According to DD-r2SCANH, InAlP2 (P-4m2) (at 1.5 GPa) has a calculated band gap of 2.3 eV. When Al0.5In0.5P (alloy, F-43m) is measured, the smallest direct gap is 2.69 eV (film, 5 K).

According to PBEsol, Hg2ZnSTe2 (Cm, monoclinic) has a lowest optical-branch frequency at the BZ center (negative for an imaginary mode) of 24.19 cm^-1.

At the PET-OMat-S (machine-learned potential) level, ZrPtSi (F-43m) shows a volume of 19 A^3/atom. When ZrPtSi (Pnma) is measured, the volume is 16.17 Å³/atom (295 K, diffraction).

According to rVV10+SOC, CuC2N2S2 (P-1) has a largest local magnetic moment (spin contribution) of 0.327 μ_B and a largest magnitude of the atomic orbital moment μL of 0.030 μ_B. Measurements on CuC2N2S2 (P-1) find an ordered moment of 0.3 μB (for Cu, at 1.4 K, by neutron diffraction, on a powder).

At the LDA level, BiGaO2S (P4mm) (remark: without LO-TO splitting) shows a maximum zone-center phonon frequency (no LO-TO splitting) of 528 cm^-1.

At the r²SCAN level, InGaAl2N4 (P-42m) (+1.6% biaxial strain in the (110) plane) shows a unit-cell edge length a of 4.575 angstrom, a c-axis lattice parameter of 4.631 angstrom, a D_calc of 5.048 g/cm^3, a mean nearest-neighbour distance of 1.955 angstrom, a distance from gallium to the closest atom in its first coordination shell of 1.987 angstrom and a longest Ga–neighbour distance in the first coordination sphere of 1.997 angstrom.

At the LDA level, FeNi5 (P-62m, hexagonal) shows a magnetic moment of 0.9 μB per atom.

At the PET-MAD-S 1.6 (machine-learned potential) level, MgSn2 (C2/c) (remark: doubtful) shows a volume of 25 A^3/atom.

At the r2SCAN+D3(BJ)-ATM level, Al6As5Sb (P-4m2, tetragonal) shows a ΔHf of -0.5 eV/atom.

At the r2SCAN+D3(BJ) level, InBi (P4/nmm, tetragonal) shows a ΔHf of 0.0 eV/atom.

At the r2SCAN0 level, hexagonal ZnTe (P6_3mc, hexagonal) ((0001) biaxial strain, ε∥ = +2.4%, ε⊥ = 0) shows a calculated smallest direct gap of 3.014 eV. In the lab, ZnTe (P63mc) shows a band gap of 2.3 eV (nanostructure, micro-photoluminescence of single nanowires at room temperature).

At the PBEsol level, MgZn3Se2STe (Cm, monoclinic) shows a vt (polycrystal) of 2.230 km s⁻¹ and a θD from the mean sound velocity of 258.6 K.

At the PBEsol level, SnPtSe4 (Imma, orthorhombic) shows a volume of 25 A^3/atom.

According to PBEsol+D3(BJ), RbBrF2 (R-3m, rhombohedral) (remark: without LO-TO splitting) has a maximum zone-center phonon frequency (no LO-TO splitting) of 464 cm^-1.

At the PBEsol level, Ti3TaMoAl (I4/mmm) shows a mean density of states in a window of roughly ±0.4 eV centred on EF of 1.219 states/eV per atom, an isotropic shear modulus μ (Hill approximation) of 46.51 GPa, an E_VRH of 126.2 GPa, an elastic stiffness constant C11 of 237.1 GPa, an elastic stiffness constant C12 of 92.01 GPa and an elastic stiffness constant C13 of 112.7 GPa.

At the r²SCAN level, NbRu2Pt (C2/m) shows a volume of 15 A^3/atom.

According to PBE0, PbInFeF6 (P3m1) has a largest local magnetic moment (spin contribution) of 4.225 μ_B.

According to PBEsol, cubic SrF2 (Fm-3m) (started as Pnma) (remark: doubtful: a label or description may not fit the structure that was computed) has a directionally averaged lattice thermal conductivity κL at 300 K of 8.072 W/m·K and an isotopically pure lattice thermal conductivity κ_pure at 300 K, averaged over x, y and z of 8.083 W/m·K. Experimentally, it has a thermal conductivity of 8 W/(m K) (undoped).

According to LAK, SnPb2SSe2 (P-3m1, trigonal) has a ΔHf of -0.6 eV/atom.

According to rev-vdW-DF2, HgSn2Se2Te (P3m1, trigonal) has a volume of 29 A^3/atom.

At the r²SCAN level, IrAsSe (P2_13, cubic) shows a static εr of 19.

At the PBEsol+SOC level, Li2ReBr2Cl4 (P-1) (remark: not the ground state) shows a magnetic moment of 0.3 μB per atom.

At the HSE06 level, Sc2Ga2AlAs5 (I-4m2, tetragonal) shows a calculated smallest direct gap of 1.490 eV and a hole conductivity effective mass (directional harmonic mean) of 0.548 m_0.

At the HSE06 level, Co3CuAl2 (P4mm) (remark: doubtful: the cell isn't fully relaxed) shows a mean density of states in a window of roughly ±0.4 eV centred on EF of 0.288 states/eV per atom, a near-EF spin polarization of -27.66 % and a largest local magnetic moment (spin contribution) of 1.865 μ_B.

According to r²SCAN, Ba2ZrMnO6 (Fm-3m, cubic) (remark: not the ground state; doubtful) has a hole conductivity effective mass (directional harmonic mean) of 1.229 m_0.

At the HSE06 level, SrNiSi2 (R-3m, rhombohedral) (remark: without LO-TO splitting) shows a maximum zone-center phonon frequency (no LO-TO splitting) of 336 cm^-1.

According to PBEsol, Ag2TeF6 (P-31m, trigonal) (remark: doubtful: it relaxed to a cell whose proportions differ from the given one's by over 8%) has a volume of 16 A^3/atom.

According to r2SCAN+rVV10, Y2Ag2Ga (Cmmm) (on the lattice of Y2Cu2Ga) has a calculated band gap of 0.0 eV.

According to PBEsol, Sc2Co3PtAg2 (Fmmm) has a bulk modulus B0 of 156 GPa.

According to HSE06, In3GaAs4 (P3m1, trigonal) has a calculated smallest direct gap of 0.347 eV. In experiments on In3GaAs4 (alloy, F-43m), the band gap is 0.57 eV (13 K, photoluminescence).

At the HSE06 level, HgPb3S3Se (Pmmm, orthorhombic) shows a calculated band gap of 0.0 eV.

At the PBEsol level, Mg2STe (R3m) (remark: without LO-TO splitting) shows a maximum zone-center phonon frequency (no LO-TO splitting) of 367 cm^-1.